compound & symmetry & case & functional & remark & result & lab value \\
\hline
GaAl6P7 & R3m, rhombohedral & - & GFN1-xTB (tight binding) & - & Hill shear modulus 37.96 GPa; VRH-averaged elastic modulus E 96.08 GPa; elastic stiffness constant C11 126.0 GPa; elastic stiffness constant C12 43.35 GPa; elastic stiffness constant C13 35.34 GPa; elastic stiffness constant C33 134.8 GPa & - \\
D022 titanium trialuminide & - & - & PBE & - & ΔHf -0.42 eV/atom & formation enthalpy -34 kcal/mol \\
ordered Sn0.5Ge0.5Se2 & I-4, tetragonal & - & r²SCAN & - & mean atomic volume 30.3 Å^3/atom & - \\
ordered Sn0.375Si0.625 & Amm2, orthorhombic & - & LDA & without LO-TO splitting & highest optical phonon frequency at Γ 443 cm-1 & - \\
ZrPtSi & P4222 & -0.5% uniaxial strain along [100] & PBE & - & average DOS within approximately ±0.4 eV of the Fermi level 0.662 states/eV per atom & - \\
Ca2Cu & Pnma & +2.4% uniaxial strain along [100] & PET-OMat-S (machine-learned potential) & - & mean atomic volume 30.4 Å^3/atom & - \\
SrTiO3 (STO) & Pm-3m, cubic & at 20 GPa & PBEsol & - & lowest zone-center optical phonon frequency (negative if imaginary) 149.5 cm-1 & - \\
HfVTiO6 & P3m1 & at 15 GPa & PBEsol & - & average DOS within approximately ±0.2 eV of the Fermi level 0.267 states/eV per atom; electron spin polarization in an energy window around EF 100 %; largest single-site spin moment (m_max) 0.897 μ_B & - \\
AgAuS & Cmcm, orthorhombic & +0.75% biaxial strain in the (001) plane & PET-OMat-S+D3(BJ) (machine-learned potential) & - & mean atomic volume 19.8 Å^3/atom & - \\
WMoS2Se2 & - & two-dimensional structure, +0.75% biaxial strain in its plane & PET-OMat-S (machine-learned potential) & - & total energy per atom referenced to zero strain 1.475 meV/atom; average in-plane stress σ2D (+ tensile, − compressive) 1.020 N/m & - \\
trigonal tellurium & - & +1.5% biaxial strain in the (11-20) plane, other dimensions held & PBE+D3(BJ) & without LO-TO splitting & highest optical phonon frequency at Γ 124 cm-1 & unstrained Te (P3221): highest zone-centre phonon 141 cm⁻¹ (Raman at room temperature) \\
NbSi2C3 & P3m1, trigonal & -2.4% biaxial strain in the (11-20) plane & r²SCAN & - & mean atomic volume 11.3 Å^3/atom & - \\
ordered Al0.75In0.25As & P-43m, cubic & +1% uniaxial strain along [110], other dimensions held & PBE+D3 & - & total energy per atom referenced to zero strain 0.836 meV/atom; uniaxial stress (tension positive) 1.179 GPa & - \\
Pb4GeSeTe4 & R3m & - & PBEsol & doubtful & me* 0.12 m0 & - \\
ordered Ga0.5Al0.5N & R3m, rhombohedral & - & PBEsol & doubtful: it includes the strain energy of another functional's geometry & ΔHf -0.95 eV/atom & - \\
TiCuSn & P6_3mc, hexagonal & +1.5% shear strain between [1-100] and [11-20] & PBE & - & average DOS within approximately ±0.2 eV of the Fermi level 0.510 states/eV per atom & - \\
ZnAl6SiN8 & Pm, monoclinic & -0.75% biaxial strain in the (010) plane & PBE & - & total energy per atom referenced to zero strain 1.420 meV/atom; avg. in-plane stress (+ = tension) -2.884 GPa & - \\
AuO2 (gold dioxide) & P4_2/mnm, tetragonal & - & rVV10 & doubtful & energy relative to the Cmcm phase -102.8 meV/atom & - \\
ferroelectric orthorhombic hafnia & - & at 9 GPa & vdW-DF-cx & doubtful: it includes the strain energy of another functional's geometry & enthalpy difference with respect to the cubic fluorite structure -29.71 meV/atom & - \\
MgSn3Zn2O6 & Pm, monoclinic & -0.5% biaxial strain in the (001) plane & PBE+D3(BJ) & - & first-shell O bond distance (max.) 2.301 angstrom; lattice strain perpendicular to the (001) planes 0.413 % & - \\
orthorhombic nickel germanide & Pnma, orthorhombic & - & PBE & - & a-axis lattice constant 5.392 angstrom; unit-cell edge length b 3.486 angstrom; unit-cell edge length c 5.842 angstrom; crystallographic density Dx 7.944 g/cm3; average distance from each atom to its closest neighbor 2.353 angstrom; shortest Ni–neighbor distance in the first coordination shell 2.353 angstrom & a = 5.4, b = 3.45, c = 5.85 Å (powder, X-ray diffraction, on the paper's own axes) \\
ZrTiGe2Si2 & F222, orthorhombic & - & PET-OMat-S (machine-learned potential) & - & lowest zone-center optical phonon frequency (negative if imaginary) 109.8 cm-1 & - \\
MnNi3 & Pm-3m & - & MACE-MPA-0 (machine-learned potential) & - & mean atomic volume 11.4 Å^3/atom & volume 11.60 Å³/atom (diffraction) \\
La2RuAlO6 & I4/m & +1.2% uniaxial strain along [001] & MACE-MPA-0 (machine-learned potential) & - & total energy per atom referenced to zero strain 1.088 meV/atom; uniaxial stress (tension positive) 2.396 GPa & - \\
CPH6F & - & two-dimensional structure & PBE & doubtful & electron affinity χ 2.33 eV & - \\
Ge2SbGaTe5 & P3m1, trigonal & P3m1 order with 30% unlike pairs & LDA & doubtful: it includes the strain energy of another functional's geometry & E − E(P3m1 order, 20% unlike pairs) 5.018 meV/atom & - \\
Ca2TiZrO6 & P4/mmm, tetragonal & at 2 GPa & r²SCAN & - & mean atomic volume 12.6 Å^3/atom & - \\
Cs2Sn2Br3I3 & Cmmm, orthorhombic & -1% uniaxial strain along [100] & SevenNet-l3i5+D3(BJ) (machine-learned potential) & - & mean atomic volume 42.4 Å^3/atom & - \\
ordered Sn0.6Ge0.2Si0.2 & R3m, rhombohedral & -2% biaxial strain in the (0001) plane & PET-OMat-S (machine-learned potential) & - & mean atomic volume 29.5 Å^3/atom & - \\
SiO2 (silica) & C2, monoclinic & - & Tersoff (force field) & - & mean atomic volume 18.6 Å^3/atom & SiO2 (P3221): volume 12.56 Å³/atom (298 K, diffraction) \\
4H-silicon carbide & - & +3% uniaxial strain along [0001] & PBEsol & - & calculated minimum direct band gap 3.117 eV & unstrained SiC (cubic, F-43m): smallest direct gap 6.0 eV (300 K) \\
ordered Si0.5Ge0.5 & Pmm2, orthorhombic & - & MACE-MPA-0 (machine-learned potential) & - & ΔHf 0.02 eV/atom & - \\